Simulation summary

| Crystal | Space group | Case | Functional | V/N [Å³ per atom] | observed |
|---|---|---|---|---|---|
| beta-Ga2O3 | C2/m | +3% uniaxial strain along [010] | DFT-PBEsol | 11 | unstrained Ga2O3 (C2/m): volume = 10.44 Å³/atom (273 K, diffraction) |